Rh (Fm-3m): calculated and measured properties

Grüneisen parameter at 300 K: experiment: 2.26; 2.3 (close-packed) | calculated: LDA 2.295; PET-OMAD-S (machine-learned potential) 2.391; r²SCAN 2.371; GGA-PBEsol 2.293; GGA-PBE 2.334
Shear modulus: experiment: 150 GPa (fcc, 293 K) | calculated: LDA 184 GPa; GGA-PBEsol 175 GPa; revPBE+D3 178 GPa; r²SCAN 163 GPa; PBE0 181 GPa; SCAN 171 GPa; vdW-DF3-opt2 162 GPa; SevenNet-l3i5 (machine-learned potential) 102.1 GPa; HSE 174 GPa; r2SCAN0 187 GPa; revTPSS 176 GPa; PBE+rVV10L 161.4 GPa; HSEsol 189 GPa; PET-OMAD-S (machine-learned potential) 177.8 GPa
Band gap: experiment: 0 eV (a metal, no gap) | calculated: r²SCAN 0.00 eV; HSE 0.00 eV; PBEsol+DMFT 0.00 eV; LDA (VWN) 0.00 eV; rSCAN 0.00 eV; GGA-PBEsol 0.00 eV; revTPSS 0.00 eV; SCAN 0.00 eV; AM05 0.00 eV; WC 0.00 eV; optB86b-vdW 0.00 eV; HISS 0.00 eV; GGA-PBE 0.00 eV; LDA 0.00 eV
Resistivity at 300 K: experiment: 4.51 μΩ cm (annealed); 4.55 μΩ cm (273 K, electrical conductivity) | calculated: r²SCAN 4.58 μΩ cm; phonons alone in r2SCAN, at 300 K 4.58 μΩ cm